Calculated properties

Ba3TaTi2O9 [P4/mmm], +1% equibiaxial strain in (001) | GGA-PBEsol | average volume per atom 13.1 Å³/atom
Sr3ZrRuO7 [I4mm] | SevenNet-0 (machine-learned potential) | average volume per atom 14.6 Å³/atom
CdNiCl4 [I-4] | GGA-PBEsol | average volume per atom 26.5 Å³/atom
hexagonal close-packed potassium | PET-OMAD-S (machine-learned potential) | average volume per atom 71.0 Å³/atom; vs lab value: K (Im-3m): volume = 71.77 Å³/atom (66 K, diffraction)
In2AlAsSb2 [Pm] | r2SCAN+SOC | average volume per atom 30.9 Å³/atom
titanium monosilicide [Cmmm] | WC | average volume per atom 14.3 Å³/atom
W2MoO9 [Cmmm], +1.5% [010] uniaxial strain | PET-OMat-S (machine-learned potential) | average volume per atom 15.7 Å³/atom
ZrSi3O8 [C2] | optB88-vdW | average volume per atom 15.7 Å³/atom
ZnSnSi2O7 [C2] | GGA-PBEsol | average volume per atom 11.3 Å³/atom
NaCdSb [Pnma], +0.8% biaxial strain in the (001) plane | MACE-MPA-0 (machine-learned potential) | average volume per atom 27.7 Å³/atom
TaW3Mo2 [Cm], -3% uniaxial strain along [010] | CHGNet 0.3.0 (machine-learned potential) | average volume per atom 16.3 Å³/atom
InSn [Cmme], P = 1.5 GPa | r²SCAN | average volume per atom 26.2 Å³/atom
Ga3AlN3As [P3m1] | PET-OMAD-S (machine-learned potential) | average volume per atom 13.6 Å³/atom
Pb3AsPO8 [R3m] | rev-vdW-DF2 | average volume per atom 14.1 Å³/atom
PdSn4 [Ccce], -1% uniaxial strain along [001] | GGA-PBEsol | average volume per atom 23.5 Å³/atom; vs lab value: unstrained PdSn4 (Ccce): volume = 23.55 Å³/atom (diffraction)
NbMo2Se4 [C2/m], +2% [001] uniaxial strain | SevenNet-l3i5 (machine-learned potential) | average volume per atom 20.2 Å³/atom